## intermetallic Cu₂Ag₃ [Immm, No. 71]
DFT-LDA results
volume: 14 Å³ per atom

## Ga₇NAs₆ [R3m, No. 160]
SOGGA results
calculated band gap: 0.0 eV

## RhO₂F₆ [P-1, No. 2], pressurized to 8 GPa
r2SCAN+D3(BJ) results
volume: 11 Å³ per atom
observed: RhO2F6 (P-1) at ambient pressure: volume = 12.90 Å³/atom (diffraction)

## intermetallic VIr₃ [Pm-3m, No. 221]
DFT (PBEsol) results
remark: without LO-TO splitting
top optical phonon: 185 cm⁻¹

## CaZn2P2 [P-3m1], +4.5% uniaxial strain along [11-20], other dimensions held
DD-PBE0 results
calculated smallest direct gap: 1.305 eV

## intermetallic Ti₂TaNbRu₄ [P4/mmm, No. 123]
DFT (PBEsol) results
lowest optical phonon at the zone centre (negative if imaginary): 112.6 cm⁻¹
resistivity from phonons at 300 K (in the basal plane): 50.40 μΩ cm
resistivity from phonons at 300 K (along c): 49.64 μΩ cm
electron-phonon coupling constant λ: 1.086
electrons' mean free path at 300 K: 3.038 nm

## LaInTe2 [R3m]
mBEEF results
hole mass (harmonic mean over directions): 0.311 m_e

## Cu₂NiSiO₄ [P2/m, No. 10], [001] axis strained uniaxially by +0.8%
HSE06 hybrid DFT results
remark: without LO-TO splitting
top optical phonon: 795 cm⁻¹